Computed values

Th3PoO8 (space group Pm-3m) by HSE → calculated lowest direct bandgap 4.77 eV
CdI2 (space group P42/nmc) by r2SCAN+rVV10 → calculated lowest direct bandgap 2.57 eV [experiment: CdI2 (P63mc): smallest direct gap = 3.8 eV (at an unstated temperature, by optical reflectivity, on a single crystal)]
Na<sub>3</sub>TlI<sub>4</sub> (space group Cmcm, orthorhombic) by HSE → calculated lowest direct bandgap 2.79 eV
RbLiO (space group Cmce, orthorhombic) by HSE → calculated lowest direct bandgap 3.95 eV
La<sub>2</sub>O<sub>2</sub>Te (space group I4/mmm, tetragonal) by HSE → calculated lowest direct bandgap 3.08 eV
ZnO by PBE0 → calculated lowest direct bandgap 3.19 eV, density ρ 5.67 g/cm3 [experiment: band gap = 3.2 eV (wurtzite), density = 5.7 g/cm³ (hexagonal, 293 K)]
CdAs<sub>2</sub>O<sub>6</sub> (space group P-31m, trigonal) by HSE → calculated lowest direct bandgap 4.72 eV
RbYZnTe<sub>3</sub> (space group R3m, rhombohedral) by HSE → calculated lowest direct bandgap 1.97 eV
Tl<sub>2</sub>SnCl<sub>6</sub> (space group Fm-3m, cubic) by HSE → calculated lowest direct bandgap 3.70 eV
Ba<sub>4</sub>NTe<sub>2</sub>F (space group P4mm, tetragonal) by HSE → calculated lowest direct bandgap 1.26 eV
Al(CN)3 (space group Fm-3m) by HSE → calculated lowest direct bandgap 6.83 eV
Ce2N2BrCl (space group P4mm) by HSE → calculated lowest direct bandgap 2.79 eV, density ρ 5.48 g/cm3
LuTeBr (space group P2<sub>1</sub>/m, monoclinic) by r2SCAN+D4 → calculated lowest direct bandgap 2.12 eV
monoclinic ScOF by HSE → calculated lowest direct bandgap 6.53 eV
I-Cu<sub>2</sub>WS<sub>4</sub> (space group I-42m, tetragonal) by HSE → calculated lowest direct bandgap 2.69 eV
ZrNF (space group P4/nmm, tetragonal) by HSE06+D3 → calculated lowest direct bandgap 3.49 eV, density ρ 5.35 g/cm3, energy above the lowest-energy combination of other phases 80 meV/atom
FrPaO<sub>3</sub> (space group Pm-3m, cubic) by HSE → calculated lowest direct bandgap 4.68 eV
Ca<sub>4</sub>Bi<sub>2</sub>Te (space group Cc, monoclinic) by HSE → calculated lowest direct bandgap 1.63 eV
NaInO2 (space group I41/amd) by r²SCAN → calculated lowest direct bandgap 2.64 eV [experiment: NaInO2 (rhombohedral delafossite, R-3m): band gap = 3.9 eV (powder, diffuse reflectance spectroscopy)]
TlLaO2 (space group P-3m1) by r²SCAN → calculated lowest direct bandgap 2.34 eV
LiCu<sub>3</sub>SiS<sub>4</sub> (space group Pnma, orthorhombic) by r2SCAN+rVV10 → calculated lowest direct bandgap 2.01 eV
CsCdBr<sub>3</sub> (space group P6<sub>3</sub>/mmc, hexagonal) by HSE06+D3 → calculated lowest direct bandgap 4.16 eV, density ρ 4.82 g/cm3, energy above the lowest-energy combination of other phases -23 meV/atom [experiment: optical gap = 4.1 eV (experimental value quoted from earlier work), density = 4.77 g/cm³ (hexagonal)]
TlTaF<sub>6</sub> (space group R-3, rhombohedral) by HSE → calculated lowest direct bandgap 6.31 eV
SrB<sub>4</sub>O<sub>7</sub> (space group Pmn2<sub>1</sub>, orthorhombic) by r²SCAN → calculated lowest direct bandgap 8.38 eV